Calculations on PtMoSe3Te (P3m1) with HSE03 yield a computed band gap of 0.00 eV.
Calculations on a sheet of TlGaSe2 with HSE06@PBE (remark: doubtful) yield an electron affinity of 4.10 eV.
With PBE+D3(BJ), we obtain for SiSSe (P3m1) (remark: without LO-TO splitting) a highest zone-center phonon of 516 cm⁻¹.
Calculations on InAlPBi (R3m) with MACE-MPA-0 (machine-learned potential) yield a volume of 29.5 Å³ per atom.
With PBE0, we obtain for ordered Sc0.5Al0.5N (P4/mmm) (at 6 GPa) a computed band gap of 2.51 eV.
Calculations on NaCuSe (P4/nmm) with DFT (r2SCAN) yield a lowest optical phonon at the zone centre (negative if imaginary) of 45.97 cm⁻¹.
Calculations on Li2SnMoO6 (R3) with DFT (PBE) yield a formation energy of -1.92 eV per atom.
With DFT (PBEsol), we obtain for In2GaAlO6 (Cm) (remark: doubtful) a hole mass (harmonic mean over directions) of 2.041 m_e.
With MACE-MPA-0 (machine-learned potential), we obtain for chalcopyrite beryllium silicon nitride (under uniaxial strain of -1.6% in the [001] direction) an energy relative to the unstrained cell of 2.046 meV/atom and a uniaxial stress, positive in tension of -4.767 GPa.
With PBE0@PBE, we obtain for ordered Ga0.5Al1.5O3 (R3) (under uniaxial strain of -1% in the [0001] direction) a computed smallest direct gap of 7.067 eV. In the lab, Ga0.5Al1.5O3 (alloy, R-3c) shows a band gap of 7.88 eV (film, XPS energy-loss onset).
With DFT (PBE), we obtain for Er2Cr3Sn5 (C2/c) a lattice constant a of 15.19 Å, a lattice constant b of 10.45 Å, a lattice constant c of 6.103 Å and a β of the conventional cell of 113.5 °.
With PBE0, we obtain for CsCrP2Se7 (C2) (+1% uniaxial strain along [100]) a magnetic moment of 0.27 μB per atom.